DFT results

When Ca2BiI (#194) is calculated with r2SCAN+rVV10, the volume is 35.2 Å3/atom. When LiInSe2 (Pna21) is calculated with HSE, the calculated bandgap energy is 2.66 eV. In experiments on it, the band gap is 2.86 eV. We ran r²SCAN on Ti2CN (#166) and found that its bulk modulus B_0 is 281 GPa. We ran HSE on LaSiBO5 (#14) and found that its volume is 11.6 Å3/atom. Experiment gives LaSiBO5 (P31) a volume of 11.33 Å³/atom (diffraction). When Zn8Be8Ge15OsN32 (#81) is calculated with B3LYP, the calculated bandgap energy is 2.07 eV. When BSe (#166) is calculated with HSE, the calculated direct gap E_g^dir is 3.94 eV and the calculated SOC-corrected band gap is 2.63 eV. When SrSiP2 (C2/c) is calculated with r²SCAN, the formation enthalpy is -0.84 eV per atom. We ran r²SCAN on Y7NiPd2 (#36) and found that its volume is 26.5 Å3/atom. When V2W3O14 (#166) is calculated with r2SCAN+D4, the formation enthalpy is -2.34 eV per atom. When Ca2AlO3Cl (P4/nmm) is calculated with r2SCAN+rVV10, the modulus of rigidity is 56 GPa and the elastic modulus (E) is 133 GPa. We ran the study of a defect (r2SCAN+rVV10, against HSE06's band edges, with one trapped carrier's self-interaction removed) on magnesium-site sodium (Na_Mg) in Rb2LiCuMg2Te4 (#21) and found that its defect formation energy at mid-gap under the most favorable growth conditions is 0.00 eV. We ran r²SCAN on pyrochlore Pb2Gd2O7 and found that its volume is 14.1 Å3/atom. We ran r²SCAN on a TaCo4Ga3(0 0 1) slab (#59) and found that its WF is 4.76 eV. We ran r²SCAN on PaSiSe (Pnma) and found that its bulk modulus B_0 is 94 GPa. When Ti2Mo3 (#166) is calculated with r²SCAN, the magnetic moment per atom is 0.00 Bohr magnetons per atom. We ran PBE0 on monoclinic CaC2-II and found that its magnetic moment per atom is 0.00 Bohr magnetons per atom. When K2YPd5As2 (#139) is calculated with r²SCAN, the magnetic moment per atom is 0.00 Bohr magnetons per atom. When a Ga2(SeO4)3(01-12) slab (#148) is calculated with HSE06, as a correction to r2SCAN+rVV10, the IP_HSE06 is 10.48 eV and the depth of the HSE06 conduction band edge below the vacuum level at the most stable surface is 5.49 eV. We ran a search for surface states (r2SCAN) on ordered Ga0.5Al1.5O3 (#146) (remark: may differ on a face or cut of like energy) and found that its surface band gap (semilocal DFT) is 3.27 eV. We ran rev-vdW-DF2 on PdSiSe3 (P4212) and found that its volume is 23.8 Å3/atom. We ran HSE on PtIr6Sb6Te4S6 (#1) and found that its calculated bandgap energy is 0.96 eV. When In10Ga4Se21 (#159) is calculated with HSE, the calculated bandgap energy is 1.32 eV. When CaMg7Ni2O10 (C2/m) is calculated with r2SCAN+U+rVV10, the magnetic moment per atom is 0.00 Bohr magnetons per atom. We ran r²SCAN on Sc5Pd4Pt5ZnSn4 (#160) and found that its calculated bandgap energy is 0.00 eV. We ran r2SCAN+rVV10 on BiVMoO7 (P-1) and found that its density ρ is 6.15 g cm⁻³, its E_hull (compound itself excluded from the hull) is 24 meV/atom and its energy of cohesion is 5.46 eV per atom. We ran r2SCAN+rVV10 on PbCd2Zn4In8Se20 (P1) and found that its bulk modulus B_0 is 37 GPa. We ran r²SCAN on a Ba2GaTaO6(2 1 1) slab (#225) (remark: may be polar) and found that its surface energy γ is 1.59 J/m^2. We ran HSE on MgNiIn4Al4F30 (P-1) and found that its calculated bandgap energy is 3.86 eV. When Co5Pt4 (#63) is calculated with r²SCAN, the volume is 13.1 Å3/atom. We ran r²SCAN on LaHgSn2P2 (P-3m1) and found that its formation enthalpy is -0.48 eV per atom. We ran r²SCAN on an ordered RbCuTe0.5S0.5(0 0 1) slab (#11) and found that its surface energy γ is 0.20 J/m^2. We ran r2SCAN+D3 on ZrI3 (#193) and found that its modulus of rigidity is 11 GPa and its elastic modulus (E) is 26 GPa.